Task: estimate the DFT (PBEsol) result for cubic Sr$_2$InPO$_6$ (Fm-3m).
Answer: volume per atom 11.4 Å^3/atom

Q: What does PBE+U give for Li2Cr3O7 (P21/m)?
A: The highest spin magnetic moment among all atomic sites is 2.250 Bohr magnetons.

Task: estimate the PET-MAD-S 1.6 (machine-learned potential) result for orthorhombic Os$_2$Si$_3$ (Pbcn) (+1.5% biaxial strain in the (001) plane).
Answer: elastic strain energy 7.654 meV per atom and average in-plane normal stress (+ tensile, − compressive) 5.745 GPa

Q: What does rev-vdW-DF2 give for trigonal Pb$_2$Sc$_2$Se$_5$ (P3m1) (P3m1 order with 29% unlike pairs)?
A: The volume per atom is 26.2 Å^3/atom.

Task: estimate the CHGNet 0.3.0 (machine-learned potential) result for CsCl-type CoSi (on the lattice of CoAl).
Answer: bulk modulus B 136 GPa
In experiments on unstrained CoSi (P213), the bulk modulus is 207 GPa.

Task: estimate the mBJ result for rhombohedral Mg$_2$Zn$_3$O$_5$ (R3m).
Answer: theoretical E$_{gap}$ 3.00 eV
Measurements on Zn0.6Mg0.4O (alloy, wurtzite, P63mc) find an optical gap of 4.35 eV (film, 298 K, direct-gap plot, excitonic edge, barrier layer, optical transmittance).

Task: estimate the DFT (PBE) result for trigonal TaWS$_2$Se$_2$ (P3m1) (remark: doubtful: it includes the strain energy of another functional's geometry).
Answer: formation energy -0.80 eV atom⁻¹

Q: What does DFT (PBEsol) give for hexagonal diamond Si (-0.75% biaxial strain in the (0001) plane)?
A: The elastic strain energy is 1.657 meV per atom and the average in-plane normal stress (+ tensile, − compressive) is -1.731 GPa.